DFT results

According to GGA-PBEsol, tetragonal SnGe [#119] (biaxial ε∥ = +0.8%, (001) plane) has a density of states within about 0.2 eV of the Fermi energy of 0.121 states/eV per atom, a strain energy Es of 0.779 meV/atom and an average in-plane stress (tensile positive) of 0.614 GPa.
In experiments on CoPd3 (phase not stated), the ordered moment is 2 μB (for Co, neutron diffraction). At the SCAN level, hexagonal CoPd3 [#194] shows a density of states within about 0.2 eV of the Fermi energy of 1.044 states/eV per atom, a spin polarisation in the vicinity of the Fermi level of -74.93 % and a maximum spin magnetic moment on a single atom of 2.302 Bohr magnetons.
Experimentally, Co (cubic close-packed (fcc), nanocrystalline, Fm-3m) has an ordered moment of 1.8 μB (film, 21.6 nm, for Co, 300 K, SQUID magnetometry). At the revPBE level, Co [Fm-3m] shows a density of states within about 0.2 eV of the Fermi energy of 1.119 states/eV per atom, an average band velocity magnitude at EF of 3.847 10⁵ m/s, a spin polarisation in the vicinity of the Fermi level of -73.44 % and a maximum spin magnetic moment on a single atom of 1.685 Bohr magnetons.
At the GGA-PBE level, Ag2CuAl [I-4m2] shows a density of states within about 0.2 eV of the Fermi energy of 0.318 states/eV per atom and an average band velocity magnitude at EF of 10.08 10⁵ m/s.